CuAl3P2S2 (space group P-4m2); PBEsol+U+SOC; lowest optical phonon at the zone centre (negative if imaginary): 81.81 cm⁻¹
Cd$_3$Zn$_2$Se$_3$Te$_2$ (space group Cm, no. 8), -2.25% strain along the [100] axis, no transverse cell relaxation; vdW-DF-cx; hole mass (harmonic mean over directions): 0.430 m_e
Ge$_3$SeTe$_2$ (space group Pmmn, no. 59); PBEsol; volume: 24.6 Å³/atom
ZrMoSnS$_6$ (space group P3m1, no. 156); HSE06; theoretical band gap: 0.00 eV
Sn$_4$Se$_5$ (space group I4/m, no. 87), +3% shear, axes [100] and [001]; r2SCAN; density of states within about 0.2 eV of the Fermi level: 0.460 states/eV per atom; energy relative to the unstrained cell: 0.983 meV/atom; shear stress: 0.387 GPa
PbHgZnSe3 (space group P3m1); TASK; theoretical band gap: 1.55 eV
CoAsO$_4$ (space group C2/m, no. 12); r2SCAN+rVV10; density: 5.382 g/cm³; mean distance to the nearest neighbour: 1.854 Å; lattice constant a: 10.09 Å; lattice constant b: 2.829 Å; lattice constant c: 4.851 Å; β of the conventional cell: 118.1 °
white tin (tin), uniaxial strain ∥ [001]: -1.2%; GFN1-xTB (tight binding); volume: 22.0 Å³/atom [experiment: unstrained Sn (I41/amd): volume 27.05 Å³/atom (diffraction)]
Hf4Fe3Pt (space group P4/mmm); PBEsol+DMFT; largest lasting moment of a d shell in the paramagnet: 0.284 μB; largest instantaneous moment of a d shell: 1.683 μB; mass enhancement of the quasiparticles: 1.272
CuAl3 (space group P63/mmc); r2SCAN; density: 3.896 g/cm³; mean distance to the nearest neighbour: 2.493 Å; lattice constant a: 4.301 Å; lattice constant c: 7.690 Å; mean distance from the Cu site to its 11 nearest neighbours: 2.672 Å
Ti$_2$Ag (space group Cmcm, no. 63); optB86b-vdW; density of states within about 0.4 eV of the Fermi level: 1.374 states/eV per atom; spin polarisation near the Fermi level: 1.51 %; largest spin moment on one atom: 0.211 μB
α-manganese sulfate, -2.4% (001) biaxial strain; PBEsol+U; theoretical band gap: 3.81 eV
Ni6AlTe2 (space group I4mm), +1.5% uniaxial strain along [001]; PET-OMat-S (machine-learned potential); energy relative to the unstrained cell: 0.733 meV/atom; uniaxial stress, positive in tension: 1.114 GPa
Zr$_3$AlN (space group Cmcm, no. 63); r2SCAN+rVV10; density of states within about 0.2 eV of the Fermi level: 0.525 states/eV per atom
NaSbTe2 (space group R3m); PBEsol; lowest optical phonon at the zone centre (negative if imaginary): 83.67 cm⁻¹
Cd4Sn4Se7Te (space group Pmm2); PBEsol; density: 5.488 g/cm³; mean distance to the nearest neighbour: 2.729 Å; lattice constant a: 4.408 Å; lattice constant b: 9.921 Å; lattice constant c: 11.11 Å; mean distance from the Sn site to its 4 nearest neighbours: 2.881 Å